We ran SCAN on Pd5Pt3GeSi7 (Pm) (remark: doubtful: it includes the strain energy of another functional's geometry) and found that its formation energy is -0.66 eV/atom.
In experiments on YAlO3 (Pnma), the longitudinal speed of sound is 8.127 km/s (isotropic value from measured K). In experiments on YAlO3 (perovskite structure, Pnma), the transverse speed of sound is 4.57 km/s (polycrystal). When YAlO3 (R32) is calculated with MACE-MPA-0+D3(BJ) (machine-learned potential), the elastic constant C44 is 73.99 GPa, the highest zone-centre vibration of the computed cell is 691.7 cm⁻¹, the Poisson's ratio (Hill average) is 0.310, the longitudinal speed of sound in a polycrystal is 7.773 km/s, the transverse speed of sound in a polycrystal is 4.075 km/s and the elastic Debye temperature is 601.0 K.